Simulation summary

crystal; symmetry; system; method; remark; result; measured
cubic Ag1 Na1 O1; F-43m, #216; -; r²SCAN; doubtful: it includes the strain energy of another functional's geometry; formation energy -0.6 eV/atom; -
rhombohedral Hg1 S1 Te1 Zn1; R3m, #160; Al on the Hg site (AlHg), 1 out of 7; LDA; -; calculated HOMO-LUMO energy gap ΔE_HL 0.000 eV; -
β-TaNO; P21/c; (001) surface, 5.2 Å film; GGA-PBE; -; "average nearest-neighbor distance 1.921 Å; height difference between the highest and lowest nuclei in the film 4.532 Å; shortest interatomic contact 1.902 Å"; -
rhombohedral Ge1 Sb2 Se2 Te2; R3m, #160; -; rev-vdW-DF2; -; formation energy -0.2 eV/atom; -
trigonal C1 Hf2 N2 Ti1; P3m1, #156; -; SevenNet-0 (machine-learned potential); -; formation energy -1.5 eV/atom; -
(11-20)-oriented trigonal Al3 As2 Sb1 surface; P3m1, #156; 6.3 Å thick layer; HSE06@PBE; -; calculated lowest direct bandgap 0.778 eV; -
cubic C4 Ge1 Si3; Pm-3m, #221; -; r²SCAN+rVV10; doubtful; average DOS within approximately ±0.4 eV of the Fermi level 0.167 states/eV per atom; -
orthorhombic Ge2 Ir1 Ni1; Pmn21, #31; -; PET-OMat-S (machine-learned potential); without LO-TO splitting; maximum zone-center phonon frequency (no LO-TO splitting) 273 cm-1; -
Hf4Ni4PbSi3; P-43m; -; GGA-PBEsol; -; "mass per unit volume 10.42 g/cm^3; average nearest-neighbor distance 2.492 Å; a-axis lattice constant 5.824 Å; mean nearest-neighbour (NN) distance of silicon for a coordination number of 4 2.493 Å; mean nearest-neighbour (NN) distance of lead for a coordination number of 4 2.613 Å"; -
CoCu; C2/m; (100) surface, 10.1 Å film; GGA-PBEsol; -; "average DOS within approximately ±0.2 eV of the Fermi level 0.959 states/eV per atom; electron spin polarization in an energy window around E_F -64.20 %; largest on-site spin moment 1.648 μB"; -
tetragonal Cl5 Li2 Lu1; I4/m, #87; -; PET-MAD-S 1.6 (machine-learned potential); -; formation energy -2.3 eV/atom; -
trigonal Mo1 Se1 Te1; P-3m1, #164; two-dimensional structure, 2L; LDA; -; calculated lowest direct bandgap 1.310 eV; -
MgO; Pm-3n; (001) surface, 3.8 Å film; r²SCAN; doubtful: it includes the strain energy of another functional's geometry; γ_surf 2.5 J/m^2; MgO (Fm-3m): surface energy = 1.15 J/m² ((001) face, extrapolated to 0 K)
LiC; Immm; under -1.2% of biaxial strain in the (001) plane; GGA-PBEsol; -; "calculated largest E_g near the Fermi energy 3.040 eV; calculated HOMO-LUMO energy gap ΔE_HL 3.040 eV"; -
LaCuOSe; P4/nmm; (100) surface, 8.1 Å film; GGA-PBEsol; doubtful: it includes the strain energy of another functional's geometry; γ_surf 0.8 J/m^2; -
(110)-oriented tetragonal Cs1 F2 K1 surface; P4/mmm, #123; 11.4 Å thick layer; HSE06@PBE; -; ionization energy 6.9 eV; -
SbTaS2Se2; P-6m2; neutral S-on-Se antisite, 24-atom cell, from the pure elements; PET-OMat-S (machine-learned potential); doubtful: it includes the strain energy of another functional's geometry; defect formation enthalpy ΔH_f -0.4 eV; -
(110)-oriented tetragonal N3 Ti2 Zr1 surface; I4/mmm, #139; 8.7 Å thick layer; LDA; -; E_vac − E_F 2.9 eV; -
tetragonal Br1 Cl1 Cs2; P4/mmm, #123; O on the Cl site (OCl), 1 out of 8; GGA-PBEsol; -; "total magnetization of the cell 0.998 μB; largest on-site spin moment 0.671 μB"; -
GaAl4As5; I-4; (100) surface, 9.0 Å film; HSE; -; calculated lowest direct bandgap 1.082 eV; -
rhombohedral Al1 In3 N1 Sb3; R3m, #160; -; GGA-PBE; -; energy relative to the composition-weighted average of In4Sb3N and Al4Sb3N in their P-43m forms -18.35 meV per atom; -
(111)-oriented delta-titanium hydride surface; Fm-3m, #225; 7.7 Å thick layer; GGA-PBE; -; average DOS within approximately ±0.2 eV of the Fermi level 0.757 states/eV per atom; -
monoclinic cuprous chromite; C2/m, #12; -; r²SCAN; -; largest on-site spin moment 2.840 μB; CuCrO2 (R-3m): ordered moment = 2.8 μB (for Cr, give or take 0.2, the largest moment of an elliptical helix, at 5 K, by neutron diffraction, on a single crystal)
orthorhombic Ni1 Pt1 Zr2; Amm2, #38; -; GGA-PBEsol; -; calculated energy band gap 0.0 eV; -
rhombohedral S2 Se4 Sn3; R3, #146; two-dimensional structure, 1 ML; HSE06@PBE; doubtful; EA 5.1 eV; -
rhombohedral Au3 S3 Sb1; R3c, #161; -; SevenNet-l3i5 (machine-learned potential); -; formation energy -0.1 eV/atom; -
zinc oxide; -; -; HSE06@PBE; -; calculated energy band gap 2.4 eV; band gap = 3.44 eV
Mg; Im-3m; -; PET-MAD-S 1.6 (machine-learned potential); -; "G_H 16.61 GPa; E_Hill 43.37 GPa; elastic stiffness constant C11 40.90 GPa; elastic stiffness constant C12 35.26 GPa; elastic stiffness constant C44 42.81 GPa; ν_VRH 0.305"; Mg (P63/mmc): shear modulus = 16.5 GPa (298 K), Young's modulus = 44.8 GPa (cast), Poisson's ratio = 0.291 (293 K, isotropic aggregate)
alpha-arsenic telluride; C2/m, #12; two-dimensional structure, 1 ML; HSE06@PBE; -; calculated energy band gap 0.9 eV; bulk As2Te3 (C2/m): band gap = 1.0 eV (298 K)
NaCrSSe; R3m; (11-20) surface, 7.4 Å film; GGA-PBE; -; γ_surf 0.7 J/m^2; -
(110)-oriented tetragonal Co2 Hf1 Si1 surface; P4/mmm, #123; 3.9 Å thick layer; GGA-PBE; -; E_vac − E_F 4.2 eV; -
monoclinic S4 Se2 Sn3; Cm, #8; two-dimensional structure, 1 ML; vdW-DF-cx; doubtful; EA 5.3 eV; -